Calculations on a freestanding sheet of Sb4S3Se3 (Pmc21, #26) (2 ML) with PBE0@PBE yield a computed direct band gap of 2.134 eV. As measured, Sb4S3Se3 (alloy, Pnma) has a band gap of 1.33 eV (nanostructure, optical absorption).
Calculations on the (110) HfTiGe2Si2 surface (F222, #22) (4.3 Å thick film) with PBEsol yield a work function φ of 4.17 eV.